First-principles data

[HSE06] In₂Ga₃Al₂P₇ (space group R3m, #160), uniaxially strained by -1.5% along [11̄00]: calculated lowest direct bandgap = 1.942 eV
[HSE06] M-type LuTaO₄: calculated lowest direct bandgap = 5.824 eV, m_h* (harmonic average over directions) = 1.729 m_e
[MS2] GeSi₅ (space group P2/c, #13): calculated lowest direct bandgap = 0.956 eV
[LC-ωPBE] C₆H₁₂N₂O₄ (space group P1̄, #2), pressure: 2 GPa: calculated lowest direct bandgap = 10.44 eV
[r2SCAN+D3(BJ)] AlAsSiS (space group P3m1, #156), (0001)-plane biaxial strain: -0.5%: calculated lowest direct bandgap = 2.393 eV
[HSE06] Ba₃GeSe₄ (space group P4/mmm, #123), in the unit cell of Ba₃GeS₄: calculated lowest direct bandgap = 1.659 eV, median optical transition energy E_med = 4.568 eV
[DD-RSH-CAM] NbNO₂F₆ (space group C2/m, #12), pressure: 1.5 GPa: calculated lowest direct bandgap = 10.04 eV
[HSE06] SiO₂ (space group P2₁/c, #14): calculated lowest direct bandgap = 7.472 eV [experiment: SiO2 (P42/mnm): optical gap 8.75 eV (single crystal, 290 K, optical absorption threshold)]
[r2SCAN] ordered Rb₂K₄Sb₀.₅As₀.₅Bi (space group Imm2, #44): calculated lowest direct bandgap = 0.383 eV
[LDA] C₆H₂F₄O₂ (space group P2₁/c, #14), pressure: 1 GPa: calculated lowest direct bandgap = 2.742 eV
[r2SCAN] B-Ta₂O₅ (space group C2/c, #15): calculated lowest direct bandgap = 3.792 eV [experiment: Ta2O5 (Amm2): band gap 4.0 eV (powder, diffuse reflectance)]
[HSE06] Y₂S₃ (space group Fddd, #70), (001) biaxial strain, ε_∥ = +2%, ε_⊥ = 0: calculated lowest direct bandgap = 2.906 eV [experiment: unstrained Y2S3 (monoclinic, P21/m): band gap 2.58 eV]
[RS-DDH] Mg₂GeTe₄ (space group I4̄2m, #121), in the unit cell of Mg₂SiTe₄: calculated lowest direct bandgap = 2.309 eV
[PBEsol] Ga6AlP3As4 (space group Imm2): calculated lowest direct bandgap = 1.129 eV
[GLLB-SC] Ca₂CdPSb (space group Cmc2₁, #36), uniaxially strained by -0.5% along [100]: calculated lowest direct bandgap = 1.500 eV
[TASK] Rb₃ReO₄ (space group Imm2, #44), uniaxially strained by +2.4% along [001]: calculated lowest direct bandgap = 2.615 eV
[M08-SO] CS2 (space group P42/mnm): calculated lowest direct bandgap = 6.195 eV
[GW (G₀W₀@r2SCAN)] ordered Mg₀.₆Hg₀.₂Zn₀.₂S (space group R3m, #160), in the unit cell of Cd₃HgZnS₅: calculated lowest direct bandgap = 2.215 eV
[PBEsol] GeC (space group P3m1, #156), pressure: 5 GPa: calculated lowest direct bandgap = 3.247 eV
[HSE06] B₂AsBi (space group R3m, #160): calculated lowest direct bandgap = 0.844 eV
[HSE06] ordered Mg₀.₂Cd₀.₄Hg₀.₄Se (space group I4̄m2, #119), (001)-plane biaxial strain: +0.8%: calculated lowest direct bandgap = 0.979 eV, energy difference ΔE with respect to the unstrained lattice = 0.305 meV atom⁻¹, mean biaxial stress (tension positive) = 0.362 GPa
[revPBE0] C₂H₆Cl₅TaTe (space group Cmc2₁, #36), [010], [001] shear strain component = +5.4%: calculated lowest direct bandgap = 3.566 eV
[B3LYP] CuAgSb2Se4 (space group Pmn21), on the lattice of CuAgSb2S4: calculated lowest direct bandgap = 1.810 eV
[rev-vdW-DF2] N (space group P6₃/mmc, #194), (0001)-plane biaxial strain: +2%: calculated lowest direct bandgap = 7.040 eV [experiment: N2 (Pa-3): optical gap 8.5 eV (film, 6 K, VUV absorption)]